Simulation summary

Calculations on ZrO2 (Pca21) with r2SCAN yield an average volume per atom of 11.4 Å^3/atom. When it is measured, the volume is 11.28 Å³/atom (diffraction).
Calculations on Al on Sn's site in LiNbO3-type ZnSnO3 (R3c) with r²SCAN with HSE06 band edges yield a (0/-1) charge transition level above the VBM of 0.97 eV and a (0/-1) charge transition level below the CBM of 2.17 eV.
Calculations on the (101) surface of Cs3(HSeO4)(SeO4) (P21/m) (ending in 2 O (out of SeO2) over Cs, Se (out of SeO2) and O, from the bulk band edges) with r2SCAN yield an ionization energy of 6.98 eV.
With r2SCAN, we obtain for the (110) LaRh$_{3}$Si$_{2}$ surface (Imma) (terminated by a half layer of Rh over Si) a vacuum work function of 4.10 eV.
With HSE06, we obtain for the (101) SrSnO$_{3}$ surface (Imma) (terminated by O over Sn$_{2}$O$_{2}$, from the bulk band edges) an ionization energy of 6.66 eV. Experimentally, SrSnO3 (Pnma) has an ionisation energy of 7.923 eV (film, 11 nm, in situ UPS).
With HSE06, we obtain for a pair made of aluminum at the scandium position and nitrogen at the oxygen position in C-type Sc$_{2}$O$_{3}$ a (+2/0) charge transition level above the VBM of 2.12 eV, a (+2/0) charge transition level below the CBM of 3.57 eV, a (0/-1) charge transition level above the VBM of 2.45 eV and a (0/-1) charge transition level below the CBM of 3.25 eV.
With r²SCAN+rVV10, we obtain for the (111) Y$_{4}$As$_{2}$TeSe surface (P2/m) (terminated by Y$_{4}$As$_{2}$TeSe over Y$_{4}$As$_{2}$TeSe) a vacuum work function of 2.96 eV.
With r2SCAN, we obtain for a pair made of lithium at the aluminum position and magnesium at the aluminum position in wurtzite AlN (P6$_{3}$mc) a (+1/0) charge transition level above the VBM of -0.19 eV, a (0/-1) charge transition level above the VBM of 0.49 eV, a (-1/-2) charge transition level above the VBM of 1.12 eV and a (-2/-3) charge transition level above the VBM of 2.21 eV.
Calculations on UH8C14O6(100) surface (C2/m) (O termination above 4 H, from the bulk band edges) with r²SCAN+rVV10 yield a conduction band minimum below the vacuum level of 4.80 eV.
With r2SCAN, we obtain for the (110) HfV$_{2}$ surface (I4$_{1}$22) (terminated by a half layer of Hf over 2 V) an azimuthally averaged tensile surface stress of 0.5 N/m.
Calculations on Be vacancy in BeZnSn2As4 (I-4) (in the growth that favours it most) with r²SCAN with HSE06 band edges yield a defect formation energy at mid-gap of 1.12 eV.
Calculations on the (101) Cu$_{3}$Si surface (I4/mmm) (terminated by a half layer of Cu over Cu, Cu and Si) with r2SCAN yield an E$_{surf}$ of 1.62 J m⁻².